TASK run on Mg4Cd4S7Se in P3m1 finished: hole mass (harmonic mean over directions) = 0.737 m_e
HISS run on CH6F6N3As in R-3m, keeping the CH6F6N3P lattice finished: theoretical band gap = 6.15 eV
r2SCAN+rVV10 run on Al3Ga4N4P3 in Imm2 finished: density = 4.153 g/cm³, mean distance to the nearest neighbour = 2.080 Å, lattice constant a = 3.475 Å, lattice constant b = 3.477 Å, lattice constant c = 33.67 Å, mean distance from the Ga site to its first shell of neighbours = 2.014 Å
r2SCAN+rVV10 run on C7H3F2As in P21/m, at 4 GPa finished: hole mass (harmonic mean over directions) = 1.933 m_e
PBEsol run on KAg2PS4 in I-42m finished: static permittivity = 10.4
r²SCAN run on Lu4CO3 in Cmmm, -3% biaxial strain in the (001) plane finished: density of states within about 0.2 eV of the Fermi level = 0.236 states/eV per atom, mean in-plane stress, positive in tension = -11.73 GPa
PBEsol run on Cs5AuAs2 in R-3m finished: elastic Debye temperature = 109.5 K
HSE06 run on BaPdGa in P21/c finished: theoretical band gap = 0.00 eV
PBEsol run on Hg3S2Te in Cc, P1 ordering (remark: doubtful: it relaxed to a cell whose proportions differ from the given one's by over 8%) finished: energy relative to the Imm2 order = -2.165 meV/atom
r²SCAN run on V2MoO8 in C2 finished: volume = 12.9 Å³ per atom [measured: V2MoO8 (Cmm2): volume = 13.18 Å³/atom (diffraction)]
MS-PBEl run on VRhCoPd in Pmmm (remark: doubtful) finished: net moment = 0.20 μB per atom
HSE06 run on PbIn2SnO6 in R-3, at 6 GPa (remark: doubtful: two programs disagree under PBEsol) finished: hole mass (harmonic mean over directions) = 1.376 m_e
AM05 run on BaSi4O9 in C2, keeping the PbSi4O9 lattice finished: theoretical band gap = 4.89 eV
HSE06+D3 run on alpha-CO, at 1 GPa finished: lattice constant a = 5.304 Å, density = 1.246 g/cm³, mean distance to the nearest neighbour = 1.130 Å, shortest distance from C to its first shell of neighbours = 1.130 Å, longest distance from C to its first shell of neighbours = 1.130 Å, change in volume = -15.41 % [measured: CO (cubic, molecular centres on fcc lattice, P213): a = 5.63 Å (below 62 K); CO (α, P213) at ambient pressure: density = 1.028 g/cm³ (21 K)]
PET-MAD-S 1.6 (machine-learned potential) run on Y6As2SbBi3 in C2/m, at 2 GPa finished: volume = 27.9 Å³ per atom
HSE06 run on ScTlTe2O8 in P-3m1 finished: energy of formation = -1.42 eV per atom
r2SCAN+D3(BJ) run on CH4N2Te in Pnma finished: mean electron mass = 1.10 electron masses
r²SCAN run on Hf3SnO8 in R-3m finished: energy of formation = -3.28 eV per atom
PBEsol run on AgSn in P63/mmc finished: energy of formation = -0.01 eV per atom
Stillinger-Weber (force field) run on Cd4HgTe2Se3 in Cm, biaxial ε_∥ = -1.5%, (100) plane finished: energy relative to the unstrained cell = 3.902 meV/atom, mean in-plane stress, positive in tension = -1.396 GPa
HSE06+D3 run on In5Ga3Se7S in P3m1, under biaxial strain of +2.4% in the (0001) plane, other dimensions fixed finished: mean distance to the nearest neighbour = 2.582 Å, shortest distance from Se to its first shell of neighbours = 2.531 Å, longest distance from Se to its first shell of neighbours = 2.632 Å
PET-OMat-S (machine-learned potential) run on Zr4VB3N2 in R-3m finished: lowest optical phonon at the zone centre (negative if imaginary) = 106.2 cm⁻¹
HSE06 run on AgGa2S3Cl in Cm finished: theoretical band gap = 2.63 eV
PBEsol run on Si in Pm-3m, biaxial ε_∥ = +2.25%, (001) plane finished: longest distance from Si to its first shell of neighbours = 2.574 Å
HSE06 run on TiSn3S7Te in P3m1 finished: density of states within about 0.4 eV of the Fermi level = 0.183 states/eV per atom
SevenNet-l3i5 (machine-learned potential) run on Sb2Te3 in R-3c, +2% strain along [1-100], no Poisson relaxation finished: energy relative to the unstrained cell = 0.861 meV/atom, uniaxial stress, positive in tension = 0.335 GPa
rVV10 run on C54H58Sn2 in P-1 finished: energy of formation = -0.08 eV per atom
MACE-MPA-0 (machine-learned potential) run on MnO in R-3m, biaxial ε_∥ = -3.6%, (0001) plane (remark: doubtful) finished: energy relative to the unstrained cell = 30.64 meV/atom, mean in-plane stress, positive in tension = -12.01 GPa
HSE06 run on RaMnTeO6 in P312 finished: theoretical band gap = 3.75 eV
r²SCAN run on RbBaP in F-43m finished: onset of strong absorption (10 per μm) = 2.159 eV, reflectance at 589 nm = 28.38 %, refractive index at 589 nm = 3.229, extinction coefficient at 589 nm = 0.384, refractive index at 193 nm = 1.727, extinction coefficient at 193 nm = 1.436
LDA run on AgAlS2 in R3m finished: onset of strong absorption (10 per μm) = 2.610 eV, reflectance at 589 nm = 28.81 %, refractive index at 589 nm = 3.312, extinction coefficient at 589 nm = 0.122, refractive index at 193 nm = 2.449, extinction coefficient at 193 nm = 1.985 [measured: AgAlS2 (chalcopyrite, I-42d): refractive index = 2.3]
HSE12s run on Ag8Al3Ga3 in Pm, Pm order with 58% unlike pairs finished: theoretical band gap = 0.00 eV